Simulation summary

formula, symmetry, theory, remark, mean atomic volume [Å³ per atom], lab value
tetragonal Zn3Al, P4/mmm, DFT (r2SCAN), -, 14.8, -
Ba2RuAlO6, Fm-3m, hybrid DFT (HSE06), not the ground state, 12.2, -
monoclinic TaSn2S4Se2, Cm, rVV10, -, 24.4, -
monoclinic CdHg4Se2Te3, Cm, DFT-PBEsol, -, 32.3, -
triclinic MgLiCuSiSTe3, P1, PBE0, -, 26.2, -
Mg7Zn2Al2, C2/m, DFT-PBEsol, -, 19.6, -
cubic HfTaIr6, Fm-3m, TM, -, 14.9, -
cubic Ti4Fe3RuAl8, P-43m, vdW-DF2, -, 14.3, -
trigonal Co2AuCuSn4, P-3m1, SevenNet-0 (machine-learned potential), -, 19.1, -
orthorhombic BaLaSiGe, Cmc21, MACE-MPA-0 (machine-learned potential), -, 29.5, -
Fe2TeSeS2, Pm, DFT (r2SCAN), -, 16.4, -
MgMn2F6, R-3, DFT (r2SCAN), -, 14.9, -
orthorhombic cesium tetrafluoroborate, Pnma, DFT-PBEsol, -, 17.8, volume = 18.12 Å³/atom (diffraction)
orthorhombic CaSO, Imm2, hybrid DFT (HSE06), -, 18.3, -
SrRuNiSi2, I-4m2, DFT (r2SCAN), -, 17.5, -
BeCdSnPbAs4, I-4, MACE-MPA-0 (machine-learned potential), -, 26.4, -